Q: What does DFT-PBEsol give for CaYTiPt2 (space group I-4m2) (remark: without LO-TO splitting)?
A: The highest optical phonon frequency at Γ is 245 1/cm.

Q: What does DFT-r2SCAN give for MgPb3Sn2S6 (space group P3m1, no. 156) (remark: without LO-TO splitting)?
A: The highest optical phonon frequency at Γ is 283 1/cm.

Q: What does PET-MAD-S 1.6 (machine-learned potential) give for Zn2C (space group P6_3/mmc, no. 194) (remark: without LO-TO splitting)?
A: The highest optical phonon frequency at Γ is 458 1/cm.

Q: What does DFT-r2SCAN give for ordered Cd0.2Zn0.8Se (space group R3m, no. 160) (biaxially strained by -1.5% in the (0001) plane) (remark: without LO-TO splitting)?
A: The highest optical phonon frequency at Γ is 244 1/cm.

Task: estimate the DFT-r2SCAN result for monoclinic BaCO3 (space group P21/m) (at 4 GPa) (remark: without LO-TO splitting).
Answer: highest optical phonon frequency at Γ 1459 1/cm
When BaCO3 (Pnma) at ambient pressure is measured, the highest zone-centre phonon is 1520 cm⁻¹ (unpolarised Raman).

Task: estimate the DFT-HSE06 result for Cs2SrCl4 (space group I4/mmm) (remark: without LO-TO splitting).
Answer: highest optical phonon frequency at Γ 241 1/cm

Task: estimate the WC result for BaTiN2 (space group P4/nmm, no. 129) (remark: without LO-TO splitting).
Answer: highest optical phonon frequency at Γ 784 1/cm

Q: What does MACE-MPA-0 (machine-learned potential) give for Hg2Sn4Se5Te (space group P3m1, no. 156) (remark: without LO-TO splitting)?
A: The highest optical phonon frequency at Γ is 135 1/cm.

Task: estimate the DFT-HSE06 result for perovskite BiInO3 (space group Pna2_1, no. 33) (remark: without LO-TO splitting).
Answer: highest optical phonon frequency at Γ 607 1/cm

Q: What does GFN1-xTB (tight binding) give for Ga4PAs2Sb (space group Pmm2, no. 25) (remark: without LO-TO splitting)?
A: The highest optical phonon frequency at Γ is 302 1/cm.

Q: What does DFT-PBEsol give for Mg2CdZn2Se5 (space group R3m, no. 160) (biaxially strained by +1% in the (0001) plane) (remark: without LO-TO splitting)?
A: The highest optical phonon frequency at Γ is 312 1/cm.

Q: What does DFT-r2SCAN give for In3AlNSb3 (space group Amm2, no. 38) (remark: without LO-TO splitting)?
A: The highest optical phonon frequency at Γ is 447 1/cm.